Task: estimate the LDA result for bcc Fe in Im-3m.
Answer: cell volume per atom 10.6 Å3/atom
Experiment gives Fe (Im-3m) a volume of 11.70 Å³/atom (8 K, diffraction).

Q: What does PBE+D3(BJ) give for SnCuO2 in P4mm (remark: doubtful: it relaxed to a cell whose proportions differ from the given one's by over 8%)?
A: The cell volume per atom is 15.1 Å3/atom.